Ni5PdGe3 (space group #38) was studied in r2SCAN (remark: doubtful: it relaxed to a cell whose proportions differ from the given one's by over 8%), where its enthalpy of formation equals -0.31 eV atom⁻¹.
Ti3CrCN (space group Amm2) was studied in HSE06 (remark: doubtful: it includes the strain energy of another functional's geometry), where its enthalpy of formation equals -0.82 eV atom⁻¹.
Within HSE06, MnSiN2 (space group #194) (remark: not the ground state) is found to have a C44 of 168.0 GPa, a maximum site-projected spin moment of 2.858 μ_B, a ν_VRH of 0.208, a polycrystalline P-wave velocity of 9.812 km/s, a S-wave velocity of the polycrystalline material of 5.956 km/s and an elastic-constant Debye temperature TD of 910.2 K.
Within revTPSS, VZrS2Se2 (space group #164) is found to have a magnetization M of 0.17 μ_B/atom.
Ba2PrRuO6 (space group P4/mmm) (+3% uniaxial strain along [100]) was studied in MACE-MPA-0 (machine-learned potential), where its total energy per atom referenced to zero strain equals 6.497 meV/atom and its uniaxial tensile stress (negative in compression) equals 4.295 GPa.
Within PBEsol+SOC, CoPt6In (space group #123) (remark: not the ground state) is found to have a mean density of states in a window of roughly ±0.2 eV centred on EF of 1.115 states/eV per atom, a maximum site-projected spin moment of 2.000 μ_B and a maximum magnitude of the site-projected orbital moment of 0.052 μ_B.
Within HSE06, Ta3NbW2Ag2 (space group #25) (P = 3 GPa) is found to have a mean density of states in a window of roughly ±0.2 eV centred on EF of 0.683 states/eV per atom.
Fe6TlGe (space group #123) was studied in PET-OMat-S (machine-learned potential), where its C44 equals 90.84 GPa, its ν_VRH equals 0.307, its polycrystalline P-wave velocity equals 4.431 km/s, its S-wave velocity of the polycrystalline material equals 2.339 km/s and its elastic-constant Debye temperature TD equals 330.2 K.
NbMoS2Se2 (space group #160) (P = 3 GPa) was studied in rev-vdW-DF2, where its mean density of states in a window of roughly ±0.2 eV centred on EF equals 0.479 states/eV per atom.
Within MACE-MPA-0 (machine-learned potential), CoPd2PtTe6 (space group #148) is found to have an enthalpy of formation of -0.30 eV atom⁻¹.
CdMg2ZnS4 (space group #156) (P3m1 site ordering, fraction of unlike pairs = 10%) was studied in HSE06, where its crystallographic density Dx equals 3.248 g/cm³, its mean nearest-neighbour distance equals 2.428 angstrom, its a equals 4.003 angstrom and its lattice parameter c equals 26.13 angstrom.
Within RS-DDH, Cs4In4As3P (space group #1) is found to have a calculated Eg^dir of 1.518 eV.
Within r2SCAN, D019 Ti3Sn (space group #194) (biaxially strained by +2% in the (0001) plane) (remark: doubtful: the average over energy may be far from the value at the Fermi level itself, and can even change the other way) is found to have a mean density of states in a window of roughly ±0.2 eV centred on EF of 1.063 states/eV per atom.
Within r2SCAN, hafnon (HfSiO4) is found to have an average volume per atom of 10.7 A^3/atom. When it is measured, the volume is 10.73 Å³/atom (diffraction).
Within AM05, Ca3YPt4 (space group #139) (uniaxially strained by -1.5% along [001]) is found to have a mean density of states in a window of roughly ±0.2 eV centred on EF of 0.314 states/eV per atom.
Within LDA, VZrCN (space group #160) (uniaxially strained by +1% along [0001]) is found to have a mean density of states in a window of roughly ±0.2 eV centred on EF of 0.452 states/eV per atom and an average vF of 3.922 10⁵ m/s.
Within EAM (force field), Ta2Co (space group I4/mcm) (-1.6% uniaxial strain along [001]) is found to have an average volume per atom of 15.6 A^3/atom. Measurements on unstrained Ta2Co (I4/mcm) find a volume of 15.49 Å³/atom (diffraction).
WReS2Te2 (space group #8) (P = 4 GPa) was studied in r²SCAN+D3(BJ)-ATM, where its mean density of states in a window of roughly ±0.4 eV centred on EF equals 0.183 states/eV per atom.
Ag3Mn3VSe8 (space group #166) was studied in PET-OMat-S (machine-learned potential), where its Voigt–Reuss–Hill shear modulus equals 10.78 GPa, its Young's modulus E in the Hill approximation equals 30.33 GPa, its C11 equals 82.35 GPa, its C12 equals 34.96 GPa, its C13 equals 43.96 GPa and its C33 equals 75.29 GPa.
IrNi5 (space group #12) (uniaxially strained by -1.6% along [001]) was studied in PBEsol, where its average volume per atom equals 11.0 A^3/atom.
SrRu2Ga5 (space group #71) ([010], [100] shear strain component = +1.5%) was studied in r²SCAN+rVV10, where its mean density of states in a window of roughly ±0.2 eV centred on EF equals 0.502 states/eV per atom.
Within PBEsol, PbGe7 (space group #115) is found to have a compression modulus of 59 GPa.
Cs3Rb2CuSbAs (space group #160) was studied in PET-OMat-S (machine-learned potential), where its enthalpy of formation equals -0.32 eV atom⁻¹.
RuGaF6 (space group #148) was studied in PBEsol, where its lowest optical-branch frequency at the BZ center (negative for an imaginary mode) equals 142.0 cm^-1.
Mg4Zn3CdSe8 (space group #5) (+4.5% [001] uniaxial strain, lateral dimensions fixed) was studied in HSE06, where its calculated Eg equals 2.55 eV.
Pb3SnMgTe5 (space group #160) (uniaxially strained by -2% along [11-20]) was studied in HSE06, where its calculated Eg equals 0.74 eV.
C7H4Br2Se (space group #11) was studied in HSE06+D3(BJ), where its electron band mass equals 1.28 m_e.
Ba2BO3Br (space group P321) was studied in AM05, where its average volume per atom equals 25.1 A^3/atom.
Cu4ZnHgSn2Se6Te2 (space group #8) (uniaxially strained by +1.5% along [010]) was studied in HSE03, where its calculated Eg^dir equals 0.232 eV.
HfZr3O8 (space group #12) (keeping the HfTi3O8 lattice) was studied in revTPSS (remark: doubtful: a control may not isolate what it is meant to, or may not be quite as described), where its calculated Eg^dir equals 4.371 eV.
Li2ZnGeSe4 (space group #31) was studied in PET-OMAD-S (machine-learned potential), where its average volume per atom equals 22.9 A^3/atom. As measured, Li2ZnGeSe4 (Pc) has a volume of 23.15 Å³/atom (296 K, diffraction).
PbHg4S3Te2 (space group #139) was studied in MS-PBEl (remark: doubtful: it includes the strain energy of another functional's geometry), where its enthalpy of formation equals -0.04 eV atom⁻¹.